When orthorhombic Ga2O3 (gallium oxide) in No. 60 ((010)-plane biaxial strain: +1%) is calculated with HSE, the volume per atom is 9.5 Å³ per atom. Experimentally, unstrained Ga2O3 (C2/m) has a volume of 10.44 Å³/atom (273 K, diffraction).

When orthorhombic Nb-Pd compound NbPd3 in No. 69 is calculated with GGA-PBEsol, the volume per atom is 15.0 Å³ per atom. Experiment gives NbPd3 (I4/mmm) a volume of 14.90 Å³/atom (diffraction).

We ran GGA-PBEsol on rhombohedral Ba-Rh-Zn compound BaRhZn2 in No. 166 and found that its volume per atom is 22.7 Å³ per atom.

We ran GGA-PBEsol on HfZrNiS4 in Cm (+2% biaxial strain in the (001) plane) and found that its volume per atom is 18.9 Å³ per atom.